Calculated properties

formula; symmetry; measured; method; cell volume per atom [Å^3/atom]
monoclinic Li3 Mn2 O12 P3; P21/c; -; r2SCAN+U; 11.1
LiAuF2; P42/mcm; -; r2SCAN; 15.2
tetragonal Ba1 K1 O4 P1; I-4; Ba1 K1 O4 P1 (Pnma): volume 15.55 Å³/atom (diffraction); PBE; 18.7
cubic Ta2RhIrSn2 intermetallic; F-43m; -; r2SCAN; 19.6
triclinic copper cobalt oxide (CuCo4O5); P-1; -; r2SCAN+U; 9.8
monoclinic iron osmium oxide (FeOsO4); P2/c; -; r2SCAN+U; 10.5
rhombohedral calcium iron oxide (Ca4FeO5); R-3m; -; r2SCAN; 12.8
tetragonal neodymium chromium oxide (NdCrO4); I41/amd; volume 13.99 Å³/atom (diffraction); r2SCAN+U; 14.3
Na2CaGd2O5; Cmcm; -; PBE; 14.4
tetragonal tantalum osmium iridium boride (Ta2Os5IrB); P4/nmm; -; PBE; 14.3
monoclinic O3 Si1 Sr1; Cm; O3 Si1 Sr1 (C2/c): volume 14.87 Å³/atom (293 K, diffraction); r2SCAN; 14.8
tetragonal tantalum niobium chloride (Ta2NbCl7); I4/mmm; -; r2SCAN+rVV10; 24.0
monoclinic Br1 Cl7 P2; Cm; -; r2SCAN+D4; 30.5
orthorhombic calcium niobium oxide (Ca2NbO4); Cmmm; -; r2SCAN; 14.7
cubic ErNi4Hg intermetallic; F-43m; -; PBE; 14.4
NaSiH3; Cm; -; r2SCAN; 14.6